Simulation summary

At the DD-RSH-CAM with spin-orbit coupling level, triclinic Rb3SbBrCl5 (space group P1) shows a computed E_g of 5.5 eV. At the HSE level, trigonal CaCO3 (calcium carbonate) (space group P3221) shows a computed E_g of 7.3 eV. Experiment gives CaTaO2N (alloy, Pnma) a band gap of 2.48 eV (diffuse reflectance). According to DD-r2SCANH with spin-orbit coupling, CaTaO2N (space group P212121) has a computed E_g of 3.1 eV. At the HSEsol level, tetragonal TlAlTe2 (space group I-42d) shows a computed E_g of 2.1 eV. At the HSE level, hexagonal LaHfSbO6 (space group P6322) shows a computed E_g of 5.4 eV. According to DD-r2SCANH with spin-orbit coupling, orthorhombic Ba2PdH4 (space group Pnma) has a computed E_g of 2.7 eV. At the r2SCAN+rVV10 level, monoclinic BaCuTeO4 (space group Cc) shows a computed E_g of 1.1 eV. At the r²SCAN level, trigonal Au4In3Pb3 (space group P3m1) shows a computed E_g of 0.0 eV.